Crystal & Symmetry & Case & expt. & Method & Volume per atom [Å3/atom] \\
\hline
tetragonal Ruddlesden-Popper Sr3Hf2O7 & - & under 4.5 GPa & - & DFT-PBEsol & 14 \\
spinel cadmium chromium sulfide & Fd-3m & (001) plane strained biaxially by +1% & unstrained CdCr2S4 (Fd-3m): volume = 19.05 Å³/atom (diffraction) & DFT-PBE & 20 \\
A-lanthana & - & (0001) plane strained biaxially by -1% & unstrained La2O3 (Ia-3): volume = 18.62 Å³/atom (diffraction) & DFT-PBEsol & 16 \\
Li3In & Fm-3m & - & - & PBE+D3(BJ) & 17 \\
AlB3N4 & Imm2 & under 2 GPa & - & PBE+D3(BJ) & 10 \\
In2PAs & I-42d & +1.5% uniaxial strain along [001] & - & DFT-PBE & 28 \\
HfZrTi2O8 & Pm & - & - & DFT-PBE & 12 \\
AuCuAl & P3m1 & at 9 GPa & - & PET-OMat-S (machine-learned potential) & 14 \\